Simulation summary

Calculations on In₂GaAlSiTe₄ [No. 1] with r²SCAN+rVV10 yield a volume per atom of 31.2 Å³ per atom.
Calculations on PtS [No. 131] with HSE06 hybrid DFT yield a volume per atom of 18.6 Å³ per atom. In the lab, it shows a volume of 18.36 Å³/atom (diffraction).
With r2SCAN meta-GGA, we obtain for Be₂PCl [No. 9] a volume per atom of 18.2 Å³ per atom.
With r2SCAN meta-GGA, we obtain for Li₂TiS₃ [No. 2] a volume per atom of 16.4 Å³ per atom.
Calculations on Ag₄Bi₂O₅ [No. 52] with r²SCAN+rVV10 yield a volume per atom of 16.4 Å³ per atom. Experiment gives it a volume of 16.22 Å³/atom (diffraction).
Calculations on LiZn₂Ga₅P₈H₄ [No. 119] with r²SCANh yield a volume per atom of 17.1 Å³ per atom.
Calculations on LiCaTiWO₆ [No. 146] with r²SCAN+rVV10 yield a volume per atom of 10.9 Å³ per atom.
With r²SCAN+U, we obtain for Na3Li2Cu3Ti4O12 [Cmcm] a volume per atom of 10.8 Å³ per atom.
With HSE06+D3, we obtain for Cu2VTe2 [R-3m] a volume per atom of 19.6 Å³ per atom.
With r2SCAN meta-GGA, we obtain for Zr₂InN MAX phase a volume per atom of 17.5 Å³ per atom.
With r2SCAN meta-GGA, we obtain for Ge₃Si [No. 122] a volume per atom of 22.0 Å³ per atom.
Calculations on Ti₇SiO₁₆ [No. 155] with r²SCANh yield a volume per atom of 9.5 Å³ per atom.
With DFT (PBEsol), we obtain for CsPdTe [No. 62] a volume per atom of 35.1 Å³ per atom.
With r2SCAN meta-GGA, we obtain for Sc₃Os₄In [No. 229] a volume per atom of 16.5 Å³ per atom.
Calculations on Rb₂GaAlSn₄ [No. 9] with r2SCAN meta-GGA yield a volume per atom of 30.8 Å³ per atom.
Calculations on CrHfAsO6 [P-31c] with r²SCAN+U yield a volume per atom of 10.4 Å³ per atom.
With r²SCAN+rVV10, we obtain for Ag₂Sc₄O₇ [No. 194] a volume per atom of 13.3 Å³ per atom.
With r²SCAN+rVV10, we obtain for NdSb₂ [No. 64] a volume per atom of 29.3 Å³ per atom.
Calculations on Po₃Se₄ [No. 13] with r²SCAN+rVV10 yield a volume per atom of 30.5 Å³ per atom.
Calculations on Ba₃Hf₂TiS₉ [No. 194] with r2SCAN meta-GGA yield a volume per atom of 24.3 Å³ per atom.
Calculations on ZnTiN2 [Pna21] with r2SCAN meta-GGA yield a volume per atom of 12.0 Å³ per atom.
With r2SCAN meta-GGA, we obtain for Ca4CdO5 [I4/m] a volume per atom of 13.6 Å³ per atom.
Calculations on SrAl₂GeO₆ [No. 149] with r2SCAN meta-GGA yield a volume per atom of 12.3 Å³ per atom.
With r²SCAN+rVV10, we obtain for CdZnAs₂ [No. 29] a volume per atom of 21.3 Å³ per atom.